Formula; Space group; System; Functional; V/N [Å^3/atom]; observed
AlNi12Sb3; P4/mmm; -; r2SCAN+rVV10; 12.0; -
D019 SnV3; -; -1% biaxial strain in the (0001) plane; PBEsol; 14.9; unstrained SnV3 (P63/mmc): volume 15.99 Å³/atom (diffraction)